DFT results

CoRhMnGe [F-43m, #216]
functional: r2SCAN meta-GGA
mean atomic volume: 13 Å^3/atom

SnMg3Si2O8 [C2/m, #12], +1% biaxial strain in the (100) plane
functional: DFT (PBEsol)
electron effective mass: 2.58 m₀

Co3Ni [P63/mmc], -1.6% uniaxial strain along [1-100]
functional: DFT (PBEsol)
density of electronic states g(E) within roughly 0.2 eV on either side of the Fermi level: 0.674 states/eV per atom
electron spin polarization in an energy window around E_F: -53.89 %
largest single-site spin moment (m_max): 1.618 μ_B
strain energy E_s: 2.752 meV atom⁻¹
longitudinal stress in uniaxial tension (+) or compression (−): -5.454 GPa

AlGa2InSb4 [Aem2, #39]
functional: r2SCAN meta-GGA
orientationally averaged effective hole mass (harmonic average): 0.093 m₀
median photon energy hν for optical transitions: 3.384 eV
energy difference ΔE with respect to the I-4 ordered configuration: 1.974 meV atom⁻¹

MgAl2SnO6 [P-3m1], at 3 GPa
functional: r2SCAN+D3(BJ)
mean atomic volume: 11 Å^3/atom

SnCu6O8 [Fm-3m, #225], at 3 GPa
functional: BLYP
density of electronic states g(E) within roughly 0.4 eV on either side of the Fermi level: 0.439 states/eV per atom

Pb2SnZnS4 [P4/mmm]
functional: WC
remark: doubtful: it includes the strain energy of another functional's geometry
formation energy per atom: -0.4 eV atom⁻¹

In3HgZn2Ba6 [Immm, #71]
functional: DFT (PBEsol)
mean atomic volume: 35 Å^3/atom

CoNi4Al5 [P3m1], at 2 GPa
functional: r2SCAN meta-GGA
mean atomic volume: 12 Å^3/atom

Hg2ZnSeTe2 [P3m1]
functional: PBEsol+D3(BJ)
reflectivity at 589 nm: 36.74 %
real part of the complex refractive index at 589 nm: 3.535
k (589 nm): 1.337
real part of the complex refractive index at 193 nm: 1.504
k (193 nm): 2.196

LiRhS2 [R-3m]
functional: PET-OMat-S (machine-learned potential)
formation energy per atom: -0.8 eV atom⁻¹

WSe2 [P-6m2, #187], at 8 GPa
functional: HSEsol
theoretical smallest direct gap: 2.305 eV
experiment: WSe2 (P63/mmc): smallest direct gap = 1.69 eV (as the energy of the A exciton, extrapolated to 0 K, by reflectance contrast spectroscopy, on a flake 20 nm thick)